DFT results

GeSiO4 (C2) (-3.6% biaxial strain in the (001) plane) was studied in rigid-ion Morse (force field), where its E(ε) − E(0) equals 10.53 meV/atom and its mean biaxial stress (tension positive) equals -2.149 GPa. Cs2HgTe2 (Pbam) was studied in PET-MAD-S 1.6+D3(BJ) (machine-learned potential), where its GH equals 4.84 GPa, its Hill-averaged Young's modulus equals 12.81 GPa, its Poisson's ratio νH in the Hill approximation equals 0.323, its longitudinal sound velocity vl (polycrystalline) equals 1.917 km s⁻¹, its shear sound speed (polycrystalline) equals 0.979 km s⁻¹ and its θD^el equals 90.21 K. Within PET-OMAD-S (machine-learned potential), NaAuRe2O8 (I-4) (at 1.5 GPa) is found to have a volume per atom of 13.2 Å^3/atom. Ru2PtAg (P3m1) (at 12 GPa) was studied in r²SCAN, where its N(E) within ~0.4 eV of EF equals 0.628 states/eV per atom. Experiment gives GaPO4 (P3121) a volume of 12.60 Å³/atom (173 K, diffraction). Within DFT-LDA, gallium orthophosphate (GaPO4) (I-4) is found to have a volume per atom of 14.2 Å^3/atom. Within PET-OMat-S (machine-learned potential), Fe3Mn2 (Fmmm) (+1.2% uniaxial strain parallel to [010]) is found to have an E(ε) − E(0) of 1.051 meV/atom and an applied uniaxial stress (σ > 0 for tension) of 2.503 GPa. Mg7PbSe6Te2 (Amm2) (+2.4% uniaxial strain parallel to [001]) was studied in PBE+D3(BJ), where its average electron effective mass equals 0.61 mₑ. LaO6RbSn2 (P4/mmm) was studied in PBEsol+D3 (remark: doubtful), where its mh* (harmonic average over directions) equals 1.974 mₑ. Co2O7Re2Sr (R32) was studied in PBE+U, where its largest on-site spin moment equals 2.490 μ_B. HfMo3N4 (P2/m) (+4.5% shear deformation between [001] and [010]) was studied in r²SCAN, where its average nearest-neighbor distance ⟨dNN⟩ equals 2.158 Å, its minimum first-shell distance around Mo equals 2.154 Å and its longest Mo bond length in the first coordination shell equals 2.257 Å. L21 AlCrFe2 was studied in SevenNet-l3i5 (machine-learned potential), where its GH equals 59.12 GPa, its Hill-averaged Young's modulus equals 161.3 GPa, its elastic modulus C11 equals 247.6 GPa, its elastic modulus C12 equals 172.9 GPa, its elastic modulus C44 equals 80.44 GPa and its Poisson's ratio νH in the Hill approximation equals 0.364. MgSnN2 (R-3m) was studied in MACE-MPA-0 (machine-learned potential), where its elastic modulus C11 equals 109.2 GPa, its elastic modulus C12 equals 40.03 GPa, its elastic modulus C13 equals 30.53 GPa, its elastic modulus C33 equals 268.1 GPa and its elastic modulus C44 equals -3.76 GPa. As3Ga2In (I-4m2) (biaxial ε∥ = -0.8%, (001) plane) was studied in GGA-PBEsol, where its (001) out-of-plane strain equals 0.749 %. A sheet of Sb2Se2Te (+0.75% uniaxial strain in its plane, at right angles to a shortest lattice vector) was studied in r²SCAN, where its ionisation energy equals 5.66 eV. Within TPSS, a two-dimensional structure of BiSbSe3 (remark: doubtful) is found to have an ionisation energy of 5.80 eV. t-zirconium oxide (biaxial ε∥ = -3%, (100) plane) was studied in rigid-ion Morse (force field) (remark: doubtful), where its E(ε) − E(0) equals 37.79 meV/atom and its mean biaxial stress (tension positive) equals -19.48 GPa. CMg3O (Cmme) was studied in MACE-MPA-0 (machine-learned potential), where its formation energy equals -0.56 eV atom⁻¹. CoMnPd3Pt3 (P-4m2) was studied in SevenNet-l3i5 (machine-learned potential), where its GH equals 75.39 GPa, its Hill-averaged Young's modulus equals 200.0 GPa, its elastic modulus C11 equals 259.9 GPa, its elastic modulus C12 equals 165.4 GPa, its elastic modulus C13 equals 157.8 GPa and its elastic modulus C33 equals 247.3 GPa. B2CGePb (Ima2) (at 3 GPa) was studied in GGA-PBEsol, where its N(E) within ~0.2 eV of EF equals 0.168 states/eV per atom. ordered Hf0.25Zr0.75Se2 (P-43m) was studied in GGA-PBE (remark: doubtful: it includes the strain energy of another functional's geometry), where its formation energy equals -1.08 eV atom⁻¹. MnNi2Pt (Cmmm) was studied in MACE-MPA-0 (machine-learned potential) (remark: not the ground state; without LO-TO splitting), where its ω_max(Γ) equals 265 cm-1. GaInTe4Zn (C2) (biaxial ε∥ = +1.5%, (001) plane) was studied in r²SCAN (remark: doubtful), where its average electron effective mass equals 0.14 mₑ. Within SCAN, Ca2RuSnO6 (P4/mmm) (remark: doubtful: it includes the strain energy of another functional's geometry) is found to have a formation energy of -2.13 eV atom⁻¹. Within vdW-DF-cx, CrPtS4 (P2/m) (biaxial ε∥ = +2%, (100) plane) is found to have a magnetic moment of 0.42 μ_B/atom. Within BLYP, a two-dimensional structure of carbon (C) (remark: doubtful) is found to have an electron work function of 3.94 eV. Within GGA-PBEsol, CN4Si2 (P21/m) (+2% uniaxial deformation along [010], cell otherwise fixed) is found to have a lowest optical phonon frequency at Γ (imaginary shown as negative) of -254.9 cm-1. WAl2B2 (Imm2) was studied in GGA-PBEsol, where its formation energy equals 0.12 eV atom⁻¹. When HgTe (coloradoite, F-43m) at ambient pressure is measured, the density is 8.0855 g/cm³ (X-ray). Within r²SCAN, rock-salt HgTe (Fm-3m) (at 0.5 GPa) is found to have a density ρ of 9.715 g/cm3, an average nearest-neighbor distance ⟨dNN⟩ of 3.038 Å and a d_min(Hg–any atom) of 3.038 Å. AlScO3 (Pnma) was studied in optB88-vdW, where its calculated band gap Eg equals 3.59 eV. Within GFN1-xTB (tight binding), ordered Si0.5Ge0.5 (P-6m2) (+2% uniaxial strain parallel to [11-20]) is found to have a lowest optical phonon frequency at Γ (imaginary shown as negative) of 62.63 cm-1. Within GGA-PBE, Ba2O6SnTi (Fm-3m) is found to have a volume per atom of 14.1 Å^3/atom. Mn2HgGe (Pmmm) was studied in GGA-PBE, where its magnetic moment equals 1.49 μ_B/atom.